DFT results

PET-OMAD-S (machine-learned potential) run on sellaite (MgF2) finished: cell volume per atom = 11 Å^3/atom [lab value: volume 10.88 Å³/atom (diffraction)]
SevenNet-l3i5 (machine-learned potential) run on MoZr2N3 [Immm, No. 71] finished: cell volume per atom = 12 Å^3/atom
optB88-vdW run on IrTe2 [P-3m1, No. 164] finished: cell volume per atom = 26 Å^3/atom [lab value: IrTe2 (C2): volume 23.77 Å³/atom (100 K, diffraction)]
PBE+U run on Ni4Co3YO12 [Im-3, No. 204] finished: cell volume per atom = 10 Å^3/atom
PET-OMat-S (machine-learned potential) run on Co3Pt2Fe3 [P-4m2, No. 115] finished: cell volume per atom = 13 Å^3/atom
rev-vdW-DF2 run on AlBN2 [Pmmn, No. 59] finished: cell volume per atom = 9 Å^3/atom
PET-MAD-S 1.6+D3(BJ) (machine-learned potential) run on demicheleite-(Cl) (BiSCl), at 6 GPa finished: cell volume per atom = 22 Å^3/atom [lab value: BiSCl (Pnma) at ambient pressure: volume 25.33 Å³/atom (diffraction)]
PET-MAD-S 1.6 (machine-learned potential) run on GaZn4MgOs2 [R-3m, No. 166] finished: cell volume per atom = 14 Å^3/atom
rev-vdW-DF2 run on Pb4Se3Te [P4mm, No. 99] finished: cell volume per atom = 31 Å^3/atom
LDA run on PdNi [R-3m], +1% biaxial strain in the (0001) plane finished: cell volume per atom = 13 Å^3/atom
LDA run on GaP, +1% uniaxial strain along [110] finished: cell volume per atom = 20 Å^3/atom [lab value: unstrained GaP (F-43m): volume 20.24 Å³/atom (diffraction)]
GGA-PBEsol run on AuPt [R-3m, No. 166] finished: cell volume per atom = 16 Å^3/atom
PET-OMat-S+D3(BJ) (machine-learned potential) run on VAsO5 [Pmn21, No. 31] finished: cell volume per atom = 13 Å^3/atom [lab value: VAsO5 (P21/c): volume 11.92 Å³/atom (298 K, diffraction)]
GGA-PBEsol run on FeLi2O3 [C2/m, No. 12], -1% biaxial strain in the (001) plane finished: cell volume per atom = 8 Å^3/atom
LDA run on NiCo5Pd2 [P3m1], -3% biaxial strain in the (0001) plane finished: cell volume per atom = 11 Å^3/atom
rigid-ion Morse (force field) run on TiAl2SrO6 [R32, No. 155] finished: cell volume per atom = 11 Å^3/atom
GGA-PBEsol run on Ta2S5 [P2/m, No. 10], at 3 GPa finished: cell volume per atom = 23 Å^3/atom
LDA run on Al5CoTaTi [P4/mmm, No. 123] finished: cell volume per atom = 14 Å^3/atom
r²SCAN run on AlTlMg2 [F-43m, No. 216] finished: cell volume per atom = 22 Å^3/atom
r²SCAN run on K2PO3F [Pnma, No. 62] finished: cell volume per atom = 16 Å^3/atom [lab value: volume 16.29 Å³/atom (diffraction)]
LDA run on cubic BP, +3% biaxial strain in the (001) plane finished: cell volume per atom = 12 Å^3/atom [lab value: unstrained BP (F-43m): volume 11.68 Å³/atom (diffraction)]
PET-OMat-S (machine-learned potential) run on FeNiGe [P63/mmc] (remark: not the ground state) finished: cell volume per atom = 12 Å^3/atom
rev-vdW-DF2 run on AlB3N4 [P-6m2], at 2 GPa finished: cell volume per atom = 10 Å^3/atom
rev-vdW-DF2 run on SnSeTe [P3m1, No. 156] finished: cell volume per atom = 28 Å^3/atom